Calculated properties

| Compound | Space group | Case | Theory | Result | lab value |
|---|---|---|---|---|---|
| Zr8LiPdAg2 | I4/mmm | sheared by +1.5% between the [100] and [001] axes | OFR2 | DOS near E_F (about ±0.4 eV) 0.744 states/eV per atom | - |
| Cs2SnHgCl6 | R-3 | - | HSEsol | calculated minimum direct band gap 2.196 eV; hole effective mass (harmonic mean over directions) 0.447 m0 | - |
| PbCaS2 | R-3m | - | DFT-LDA | calculated minimum direct band gap 1.579 eV | - |
| ordered In0.25Ga0.75N | R3m | - | WC | calculated VBM–CBM gap 0.70 eV | In0.25Ga0.75N (alloy, wurtzite, P63mc): band gap 2.71 eV (film, spectroscopic ellipsometry) |
| LaPtNiSi | R3m | cell parameters taken from LaPtNiAl | r2SCAN meta-GGA | electron-phonon resistivity at 300 K 18.5 μΩ cm | - |
| ordered Cd0.4Hg0.6Te | R3m | - | SevenNet-l3i5 (machine-learned potential) | elastic stiffness constant C44 10.40 GPa; isotropic Poisson ratio (VRH) 0.343; polycrystalline longitudinal sound velocity 2.749 km/s; polycrystalline transverse sound velocity 1.344 km/s; elastic Debye temperature θ_D 135.2 K | - |
| Co2PdPt5 | I4/mmm | - | r2SCAN+rVV10 | DOS near E_F (about ±0.2 eV) 0.773 states/eV per atom; spin polarization ratio near the Fermi energy -19.81 %; largest local magnetic moment (spin contribution) 2.267 μ_B | - |
| Mg2VO3 | C2/m | - | HSE12 | magnetic moment per atom 0.00 Bohr magnetons per atom | - |